When C (space group Fd-3m) is calculated with rev-vdW-DF2, the average volume per atom is 6 Å³/atom. Measurements on it find a volume of 5.67 Å³/atom (313 K, diffraction).
We ran PBE+D4 on OP2Si2 (space group Cmc21) (biaxially strained by -1% in the (001) plane) and found that its calculated minimum direct band gap is 1.322 eV.
We ran PW91 on Ge2N4Si (space group Pm) (uniaxial [010] strain of +2%) (remark: doubtful) and found that its directionally averaged hole effective mass (harmonic mean) is 1.225 m_e.
When ordered Hf0.25Zr0.75O2 (space group Pmm2) is calculated with MACE-MPA-0+D3(BJ) (machine-learned potential), the formation energy is -3.6 eV per atom.
When S2W (space group I-42d) (in the SnS2 lattice) is calculated with GGA-PBEsol, the avg. NN distance rNN is 2.259 angstrom and the average distance from the W site to its 4 nearest neighbors is 2.259 angstrom.
We ran rev-vdW-DF2 on HfSSe (space group C2/m) (at 4.5 gigapascals) and found that its average volume per atom is 22 Å³/atom.
When Ba2I2O (space group Ibam) (-2.25% biaxial strain parallel to (001), zero out-of-plane strain) is calculated with PET-MAD-S 1.6 (machine-learned potential), the strain-induced change in total energy is 6.748 meV per atom and the average in-plane normal stress (+ tensile, − compressive) is -1.419 GPa.
When CsIn4Se3 (space group P4/mmm) is calculated with PET-OMAD-S (machine-learned potential), the lowest ω_opt(Γ) (< 0 if imaginary) is -43.43 cm^-1.
We ran GGA-PBEsol on rutile NiF2 (space group P42/mnm) (+3% biaxial strain in the (001) plane) (remark: doubtful; without LO-TO splitting) and found that its top zone-centre optical mode is 385 cm^-1.
When vacancy-ordered double perovskite Rb2TeCl6 (space group Fm-3m) is calculated with rSCAN, the average volume per atom is 30 Å³/atom. When it is measured, the volume is 29.66 Å³/atom (diffraction).
We ran LAK on La3O6Y (space group P3m1) (remark: doubtful) and found that its directionally averaged hole effective mass (harmonic mean) is 2.496 m_e.
We ran GGA-PBE on AgAl8Cu4Ir3 (space group Cm) (biaxially strained by +1% in the (100) plane) and found that its density of states within about 0.4 eV of the Fermi energy is 0.317 states/eV per atom, its strain-induced change in total energy is 2.260 meV per atom and its average in-plane normal stress (+ tensile, − compressive) is 2.375 GPa.
We ran GGA-PBE on O2RbSb (space group C2/c) (in the CsSbO2 lattice) and found that its calculated energy band gap is 2.3 eV.
We ran GGA-PBE on LiNa2S3 (space group Amm2) (biaxially strained by +2% in the (001) plane) and found that its directionally averaged hole effective mass (harmonic mean) is 0.900 m_e.
When VPt2S3Se3 (space group P3m1) is calculated with rev-vdW-DF2, the volumetric mass density is 7.314 g/cm^3, the avg. NN distance rNN is 2.456 angstrom, the lattice constant a is 3.572 angstrom, the lattice constant c is 15.90 angstrom and the average distance from the V site to its 6 nearest neighbors is 2.529 angstrom.
When gamma-N5P3 (space group Imm2) (biaxially strained by +2.4% in the (001) plane) is calculated with GGA-PBEsol, the average volume per atom is 10 Å³/atom. Experimentally, unstrained N5P3 (Imm2) has a volume of 9.25 Å³/atom (diffraction).